Simulation summary

1. CuCrAsI (R3m): PET-OMat-S (machine-learned potential) (remark: without LO-TO splitting) maximum zone-center phonon frequency (no LO-TO splitting) 257 cm⁻¹
2. SiSe2 (P42/mnm): SCAN (remark: doubtful: the gap is so narrow that the bands may be crossed or inverted) calculated lowest direct bandgap 0.543 eV
3. In3Al2P3As2 (Cm, no. 8): PBE (remark: doubtful) hole effective mass (harmonic mean over directions) 0.187 m0
4. SnSi3 (Pmma, no. 51), uniaxial [010] strain of +4.5%, laterally clamped: PBE mean distance to the closest neighbouring atom 2.465 Å, shortest Si nearest-neighbour distance 2.412 Å, longest Si–X distance (X = first-shell neighbor) 2.625 Å
5. Sn4Si3C (P3m1): r²SCAN (remark: doubtful: it includes the strain energy of another functional's geometry) formation enthalpy 0.46 eV per atom
6. ZrTaNbSi6 (P2, no. 3): r²SCAN DOS near E_F (about ±0.2 eV) 0.210 states/eV per atom
7. Ge2BiSbTe5 (P1, no. 1), 33% unlike-species pairs, P1 ordering: PET-MAD-S 1.6 (machine-learned potential) average volume per atom 32.9 Å³ per atom
8. strontium titanate (P6_3/mmc, no. 194), +2.4% (0001) biaxial strain: rigid-ion Morse (force field) average volume per atom 13.0 Å³ per atom; vs measured: unstrained SrTiO3 (Pm-3m): volume = 11.91 Å³/atom (diffraction)
9. Sn2Si3Ge5 (C2, no. 5): PET-OMat-S (machine-learned potential) arithmetic mean of the Voigt and Reuss shear moduli 41.01 GPa, VRH Young's modulus 99.69 GPa
10. titanium orthosilicate (Cmmm, no. 65): PET-MAD-S 1.6 (machine-learned potential) lowest zone-center optical phonon frequency (negative if imaginary) 115.4 cm⁻¹
11. Na2SO (P31m, no. 157): rSCAN calculated bandgap 1.43 eV
12. wurtzite gallium arsenide (P6_3mc, no. 186), +2% (10-10) biaxial strain, out-of-plane dimension fixed: PBEsol strain energy 9.210 meV atom⁻¹, mean biaxial stress (tension positive) 3.109 GPa
13. Sn3ZnO4 (Cm, no. 8): rev-vdW-DF2 average volume per atom 16.6 Å³ per atom
14. LaNiGa2 (Cmmm, no. 65), uniaxial [010] strain of +2.4%: PET-OMat-S (machine-learned potential) strain energy 3.809 meV atom⁻¹, tension-positive uniaxial stress 2.499 GPa
15. HfNb2VO8 (Cmmm, no. 65): r²SCAN near-E_F spin polarization 84.54 %, largest local spin magnetic moment μ_spin 1.863 Bohr magnetons
16. TiTaRuAg (F-43m, no. 216), external pressure of 2 GPa: r²SCAN average volume per atom 16.1 Å³ per atom